DFT results

1. tetragonal Ru2YGe2 [I4/mmm, No. 139]: r2SCAN meta-GGA formation energy per atom -0.70 eV/atom
2. cubic InZnAg3 [P2_13, No. 198]: DFT (PBEsol) formation energy per atom -0.01 eV/atom
3. monoclinic Al4GeO8 [C2/m, No. 12]: Slack's formula on r²SCAN's elastic constants lattice thermal conductivity at 300 K from the Slack model 21.0 W/m-K
4. tetragonal Ni3Fe7(001) surface [P4/mmm, No. 123]: r2SCAN meta-GGA surface energy 2.51 J/m²
5. monoclinic PtZr2Si2 [C2/m, No. 12], spin-orbit: if heavy: Ziman's formula (on r²SCAN's electron-phonon coupling, with PBEsol's spin-orbit correction) phonon-limited TCR at 300 K 0.368 % per K
6. rhombohedral Ag2Pt3 [R-3m, No. 166]: r²SCAN+rVV10 spin polarization of the current (negative for minority spin) 0.00 %, root mean square Fermi velocity 6.00 10⁵ m/s, minimum directional plasma frequency 4.73 eV, ρλ product 7.4 10⁻¹⁶ Ω m², ρ × λ (best axis) 6.0 10⁻¹⁶ Ω m², worst-axis ρλ product 14.1 10⁻¹⁶ Ω m²
7. full-Heusler AlFeCo2, j: 0.5, double counting: fixed, bands: r2scan, kelvin: 600: r²SCAN+DMFT at 600 K with J = 0.5 eV and a fixed double counting, paramagnetic, with an assumed rate for phonons DMFT resistivity in the paramagnetic state at 600 K 149 uOhm cm, paramagnetic-state thermoelectric power at 600 K from dynamical mean-field theory -31 μV/K
8. BiRuTe [P21/c]: r²SCAN+rVV10 bulk elastic modulus 112 GPa
9. rhombohedral As2Te2S [R-3m, No. 166]: HSE06 hybrid DFT calculated min. direct gap 1.07 eV, calculated band gap with SOC 0.82 eV
10. monoclinic Fe7Ge3(20-1) surface [C2/m, No. 12]: r2SCAN meta-GGA surface energy 1.42 J/m²
11. cubic URbO3 [Pm-3m, No. 221]: r²SCAN+rVV10 formation energy per atom -3.21 eV/atom; vs observed: formation enthalpy -1521 kJ/mol (298.15 K, solution calorimetry)
12. Cu3AsSe4 [Pmn21]: HSE06 hybrid DFT calculated min. direct gap 0.16 eV, calculated band gap with SOC 0.09 eV; vs observed: Cu3AsSe4 (I-42m): band gap 0.88 eV (298 K)